First-principles data

According to DFT (LDA), Mg2SeTe (space group P4/mmm) has a calculated E_gap of 0.6 eV. Measurements on unstrained Sb2Se3 (Pnma) find a volume of 27.09 Å³/atom (diffraction). At the rVV10 level, antimonselite (Sb2Se3) ((100)-plane biaxial strain: -1%) shows a volume per atom of 29 Å³/atom. According to DFT-PBEsol, AlO4Ta (space group Cmmm) has a largest normal-mode wavenumber at the simulation cell's Brillouin-zone center of 838.3 cm-1. At the DFT-HSE06 level, H4PdSr (space group Immm) shows an aggregate shear-wave velocity VS of 1.916 km/s and a Debye temperature from elastic constants of 275.1 K. According to DFT (LDA), GeO4Pb (space group P2_1/c) has a heat of formation of -1.6 eV atom⁻¹. At the DFT-r2SCAN level, Cd2MgSSeTe (space group Cm) ((001)-plane biaxial strain: +3%) (remark: without LO-TO splitting) shows a top zone-centre optical mode of 313 cm-1. According to GFN1-xTB (tight binding), C3GeSi2 (space group Cm) ((001)-plane biaxial strain: +1%) has a calculated E_gap of 1.3 eV. At the DFT-r2SCAN level, NbFeAs (space group F-43m) shows a cell parameter a of 5.662 Å, a volumetric mass density of 8.184 g/cm3 and an average nearest-neighbour interatomic distance of 2.452 Å. At the HLE17 level, Cu8NbTaTi2 (space group C2/m) ((010)-plane biaxial strain: +2%) shows an electronic density of states near the Fermi level (within about 0.4 eV) of 0.533 states/eV per atom. According to DFT-r2SCAN, Na3HF2 (space group Immm) (+1.6% uniaxial strain along [001]) has a cell parameter a of 3.276 Å, a lattice constant b of 4.631 Å, a c lattice constant of 10.03 Å, a volumetric mass density of 2.357 g/cm3, an average nearest-neighbour interatomic distance of 2.310 Å and a shortest bond length from H to its first coordination sphere of 2.315 Å. According to r²SCAN+SOC, CN3Ti4 (space group Pmmm) has an electronic density of states near the Fermi level (within about 0.2 eV) of 0.387 states/eV per atom. At the SCAN level, Ti2Zn2InGa (space group P-6m2) shows an electronic density of states near the Fermi level (within about 0.2 eV) of 0.296 states/eV per atom. At the DFT-HSE06 level, InGa5AlSb7 (space group R3m) shows a calculated E_gap of 0.6 eV. At the PET-OMat-S (machine-learned potential) level, AsB4PSb2 (space group Pmm2) shows a B0 of 116 GPa. At the SCAN level, AlHf2Ti (space group P4/mmm) shows an electronic density of states near the Fermi level (within about 0.2 eV) of 0.819 states/eV per atom and a mean Fermi velocity ⟨vF⟩ of 2.442 10⁵ m/s. According to DFT-HSE06, AlLaNY2 (space group P4/mmm) has a calculated E_gap of 0.0 eV.